Computed values

[SevenNet-0 (machine-learned potential)] Sc4RuAg2Ga [R-3m]: average volume per atom = 19.1 Å³/atom
[DFT (PBEsol)] Heusler Co₂TiSi (remark: doubtful): formation energy from the elements = -0.70 eV/atom; vs measured: formation enthalpy -245 kJ/mol (give or take 0.018, at 298 K, by direct synthesis calorimetry)
[DFT (PBEsol)] W₂NbTiC₃ [P2/m, monoclinic], superlattice with a 2 + 2 repeat: average volume per atom = 11.4 Å³/atom
[PBEsol+D3(BJ)] silicon disulfide, 2D sheet, double layer, interlayer rotation 180°, S–S eclipsed across the interface: ionisation energy = 6.28 eV
[DFT (r2SCAN)] BiCdBaH [P4/nmm, tetragonal]: median of the energy distribution of optical transitions = 3.008 eV
[DFT (PBEsol)] GaAu₃Te₂Se₂ [Fmm2, orthorhombic], superlattice with a 1 + 1 repeat: density of states N(E) averaged over approximately EF ± 0.4 eV = 0.453 states/eV per atom
[rev-vdW-DF2] MnPtSe2S2 [Cm], 1 + 1 superlattice: calculated bandgap = 0.00 eV
[optB86b-vdW] CuRuSc₂ [Fm3̄m, cubic]: calculated bandgap = 0.00 eV
[r²SCAN+rVV10] NiPdSi [P4/nmm, tetragonal]: density of states N(E) averaged over approximately EF ± 0.4 eV = 0.164 states/eV per atom
[DFT (PBEsol)] NbGaBa₂O₆ [Fm3̄m, cubic]: average volume per atom = 12.9 Å³/atom
[DFT (PBEsol)] CrVB₂ [C2/m, monoclinic], superlattice with a 2 + 2 repeat: average volume per atom = 8.5 Å³/atom
[EAM (force field)] Ni₆PtPd [P6̄m2, hexagonal], superlattice with a 1 + 1 repeat: K0 = 182 GPa